Simulation summary

## C12H8AgN5O3 (space group C2), under 1 GPa
rVV10 results
volume: 10.2 Å³ per atom
measured: C12H8AgN5O3 (C2) at ambient pressure: volume = 11.46 Å³/atom (293 K, diffraction)

## Ga2In2Au7 (space group C2/m), under 15 GPa
PBEsol results
volume: 16.7 Å³ per atom

## Zr8Co3Cu (space group C222), -1% biaxial strain in the (010) plane
MACE-MPA-0 (machine-learned potential) results
volume: 18.5 Å³ per atom

## AlGaPSb (space group P2/m)
PBEsol results
volume: 24.8 Å³ per atom

## Al5Cu2NiCo2 (space group Cm)
HSE06 results
volume: 13.1 Å³ per atom

## RbKAuBr4 (space group Pmmm)
PBEsol results
volume: 34.9 Å³ per atom

## GaBaGeF (space group P4/nmm)
PBEsol results
volume: 21.6 Å³ per atom

## Sr2Au2AsSb (space group P-6m2)
MACE-MPA-0 (machine-learned potential) results
volume: 27.1 Å³ per atom